Computed values

## molybdenum
DFT-PBE results
elastic constant C44: 102.8 GPa
Poisson's ratio (Hill average): 0.299
longitudinal speed of sound in a polycrystal: 6.455 km/s
transverse speed of sound in a polycrystal: 3.457 km/s
elastic Debye temperature: 458.4 K
observed: C44 108.9 GPa (298 K, ultrasonic pulse superposition), Poisson's ratio 0.31 (293 K), longitudinal speed of sound 6.29 km/s (293 K), transverse speed of sound 3.348 km/s (sample density 10.09 g/cm3), Debye temperature 459 K

## tetragonal ordered Ta0.5Nb0.5Co3 (P4/mmm, No. 123)
MACE-MPA-0 (machine-learned potential) results
elastic constant C44: 147.1 GPa

## tetragonal Bi2InTl (P4/mmm, No. 123)
PET-OMAD-S (machine-learned potential) results
elastic constant C44: 11.25 GPa
Poisson's ratio (Hill average): 0.393
longitudinal speed of sound in a polycrystal: 2.341 km/s
transverse speed of sound in a polycrystal: 0.984 km/s
elastic Debye temperature: 107.7 K

## Co3Cu (P-3m1)
MEAM (force field) results
elastic constant C44: 58.66 GPa
Poisson's ratio (Hill average): 0.323
longitudinal speed of sound in a polycrystal: 5.671 km/s
transverse speed of sound in a polycrystal: 2.899 km/s
elastic Debye temperature: 431.3 K

## rhombohedral GeBi2S4 (R-3m, No. 166)
DFT (LDA) results
remark: doubtful: it relaxed to a cell whose proportions differ from the given one's by over 8%
elastic constant C44: 9.98 GPa
Poisson's ratio (Hill average): 0.403
longitudinal speed of sound in a polycrystal: 3.275 km/s
transverse speed of sound in a polycrystal: 1.320 km/s
elastic Debye temperature: 160.5 K

## Ti5C2N3 (R-3m)
GFN1-xTB (tight binding) results
elastic constant C44: 109.6 GPa
Poisson's ratio (Hill average): 0.298
longitudinal speed of sound in a polycrystal: 8.645 km/s
transverse speed of sound in a polycrystal: 4.638 km/s
elastic Debye temperature: 728.9 K
observed: Ti5C2N3 (alloy, Fm-3m): Poisson's ratio 0.212 (298 K, sound velocity)

## trigonal ordered CdS0.5Se0.5 (P3m1, No. 156)
Stillinger-Weber (force field) results
elastic constant C44: 33.44 GPa
Poisson's ratio (Hill average): 0.240
longitudinal speed of sound in a polycrystal: 4.448 km/s
transverse speed of sound in a polycrystal: 2.601 km/s
elastic Debye temperature: 289.1 K

## rutile-type silicon dioxide
PET-OMat-S (machine-learned potential) results
elastic constant C44: 228.8 GPa
Poisson's ratio (Hill average): 0.204
longitudinal speed of sound in a polycrystal: 11.30 km/s
transverse speed of sound in a polycrystal: 6.892 km/s
elastic Debye temperature: 1131 K
observed: C44 252 GPa (stishovite (rutile structure), 298 K), Poisson's ratio 0.204 (ultrasonic sound velocities), longitudinal speed of sound 11.92 km/s (stishovite, 300 K), transverse speed of sound 7.12 km/s (stishovite, polycrystal, 298 K, ultrasonic interferometry), Debye temperature 1217 K (stishovite, from elastic constants, from room-temperature mean sound velocity)

## rhombohedral ordered InP0.75As0.25 (R-3m, No. 166)
GFN1-xTB (tight binding) results
elastic constant C44: 93.01 GPa
Poisson's ratio (Hill average): 0.295
longitudinal speed of sound in a polycrystal: 4.920 km/s
transverse speed of sound in a polycrystal: 2.653 km/s
elastic Debye temperature: 325.7 K

## rhombohedral Cs2Rb2PBr (R-3m, No. 166)
DFT (LDA) results
elastic constant C44: 5.02 GPa
Poisson's ratio (Hill average): 0.321
longitudinal speed of sound in a polycrystal: 2.255 km/s
transverse speed of sound in a polycrystal: 1.157 km/s
elastic Debye temperature: 108.9 K

## trigonal Al2YInN4 (P3m1, No. 156)
PET-MAD-S 1.6 (machine-learned potential) results
elastic constant C44: 17.17 GPa
Poisson's ratio (Hill average): 0.375
longitudinal speed of sound in a polycrystal: 6.608 km/s
transverse speed of sound in a polycrystal: 2.957 km/s
elastic Debye temperature: 416.8 K

## tetragonal PbLi2NAs (P4/mmm, No. 123)
MACE-MPA-0 (machine-learned potential) results
elastic constant C44: 16.98 GPa
Poisson's ratio (Hill average): 0.301
longitudinal speed of sound in a polycrystal: 3.884 km/s
transverse speed of sound in a polycrystal: 2.073 km/s
elastic Debye temperature: 271.9 K

## Pb3S2Se (I4/mmm)
DFT (LDA) results
elastic constant C44: 20.86 GPa
Poisson's ratio (Hill average): 0.261
longitudinal speed of sound in a polycrystal: 3.637 km/s
transverse speed of sound in a polycrystal: 2.068 km/s
elastic Debye temperature: 232.9 K

## 2H-tungsten(IV) selenide
PET-MAD-S 1.6+D3(BJ) (machine-learned potential) results
elastic constant C44: 3.73 GPa
Poisson's ratio (Hill average): 0.255
observed: WSe2 (2H, P63/mmc): C44 18.6 GPa (few layers, 300 K, Raman spectroscopy with linear chain analysis)

## trigonal AlGaInP3 (P3m1, No. 156), lattice parameters set to InGaAlAs3 values
PET-MAD-S 1.6 (machine-learned potential) results
elastic constant C44: 34.16 GPa
Poisson's ratio (Hill average): 0.185
longitudinal speed of sound in a polycrystal: 5.353 km/s
transverse speed of sound in a polycrystal: 3.328 km/s
elastic Debye temperature: 375.0 K

## Sc3BiO6 (R3)
MACE-MPA-0 (machine-learned potential) results
elastic constant C44: 64.22 GPa